PET-MAD-S 1.6 (machine-learned potential) gives ordered In₀.₇₅Ga₀.₂₅Se [I422] (biaxial ε_∥ = -2.4%, (110) plane) an energy relative to the unstrained cell of 5.920 meV/atom and a mean in-plane stress, positive in tension of -1.516 GPa.
HSE06 gives tetragonal Ruddlesden-Popper Sr₃Hf₂O₇ [I4/mmm] (under 4.5 GPa pressure) a calculated band gap of 5.26 eV.
PBEsol predicts that ordered Ba₀.₅Sr₀.₅TiO₃ [Fm3̄m] (ε_[111] = +1.5%, uniaxial) has a mean electron effective mass of 0.56 m_e.
SevenNet-0 (machine-learned potential) gives BaSrIrO₄ [I4mm] (biaxial ε_∥ = -1%, (001) plane) an energy relative to the unstrained cell of 1.717 meV/atom and a mean in-plane stress, positive in tension of -1.910 GPa.
optB86b-vdW predicts that Bi₂Te₃ [R3̄m] (remark: doubtful: the gap is so narrow that the bands may be inverted) has a hole mass (harmonic mean over directions) of 0.057 m_e. In experiments on it, the hole mass is 0.21 m_e (300 K).
rVV10+U gives ordered PbHf₀.₅Ti₀.₅O₃ [Pmm2] a volume of 14.0 Å³/atom.
revPBE+D3 gives α-cristobalite SiO₂ [P4₁2₁2] (under 4 GPa pressure) a calculated smallest direct gap of 5.888 eV. When SiO2 (P42/mnm) at ambient pressure is measured, the optical gap is 8.75 eV (single crystal, 290 K, optical absorption threshold).
PBEsol gives SnSi₂Ge₃ [Imm2] (ε_[010] = -3%, uniaxial) a longest distance from Sn to its first shell of neighbours of 2.616 Å and a mean transverse strain of 0.630 %.
LDA predicts that ScSbSeTe₂ [P2₁/m] has a mean electron effective mass of 0.58 m_e.
GLLB-SC gives Cs₂HfS₃ [P2₁/m] (ε_[001] = -0.75%, uniaxial) (remark: doubtful) a hole mass (harmonic mean over directions) of 0.995 m_e.
PBEsol gives NbCo₂ [Fd3̄m] a volume of 12.2 Å³/atom. Measurements on it find a volume of 12.95 Å³/atom (diffraction).
TPSS predicts that RuPt [R3̄m] (biaxial ε_∥ = +0.5%, (0001) plane) has a density of states within about 0.2 eV of the Fermi level of 1.409 states/eV per atom, a mean Fermi velocity of 4.379 10⁵ m/s, an energy relative to the unstrained cell of 1.302 meV/atom and a mean in-plane stress, positive in tension of 3.040 GPa.
PBEsol gives ordered Sn₀.₇₅Si₀.₂₅C [P4̄3m] (biaxial ε_∥ = +1.6%, (001) plane) a hole mass (harmonic mean over directions) of 0.497 m_e.
PBEsol predicts that TiRu [Pm3̄m] (cell parameters taken from TiCo) has a density of states within about 0.2 eV of the Fermi level of 0.254 states/eV per atom and a mean Fermi velocity of 8.131 10⁵ m/s.
PBEsol predicts that ordered Sn₀.₅Ge₁.₅SiN₄ [Pm] (+1.6% strain along [010], no Poisson relaxation) (remark: doubtful) has a hole mass (harmonic mean over directions) of 1.827 m_e and an energy relative to the unstrained cell of 3.701 meV/atom.
PBE+D3 predicts that CdSnO₃ [R32] (remark: doubtful) has a hole mass (harmonic mean over directions) of 1.811 m_e.
PBEsol gives GeSi5 [Pmma] (remark: doubtful) a mean electron effective mass of 0.26 m_e.
GFN1-xTB (tight binding) gives B6N5P [R32] a mean electron effective mass of 0.97 m_e.
rev-vdW-DF2 predicts that ordered BaZr₀.₅Ti₀.₅O₃ [Fm3̄m] (ε_[110] = -0.5%, uniaxial) has a calculated smallest direct gap of 2.405 eV.
PET-OMat-S+D3(BJ) (machine-learned potential) gives MgS [P3m1] (biaxial ε_∥ = -1%, (0001) plane) an energy relative to the unstrained cell of 1.327 meV/atom and a mean in-plane stress, positive in tension of -0.987 GPa.
RPBE predicts that a sheet of CrBr3 has a net magnetic moment of 0.75 μB/atom.
r2SCAN gives K6ZnSe4 [P63mc] (at 1.5 GPa) a volume of 30.4 Å³/atom.
PBEsol predicts that Mn₃Al [I4/mmm] (biaxial ε_∥ = -2%, (001) plane) has a density of states within about 0.2 eV of the Fermi level of 0.982 states/eV per atom, a mean Fermi velocity of 2.567 10⁵ m/s, a spin polarisation near the Fermi level of -43.89 %, a largest spin moment on one atom of 2.363 μB, an energy relative to the unstrained cell of 3.767 meV/atom and a mean in-plane stress, positive in tension of -2.584 GPa.
PBE+D3(BJ) predicts that L12 LuAl₃ (cell parameters taken from LuGa₃) has a mean Fermi velocity of 6.857 10⁵ m/s.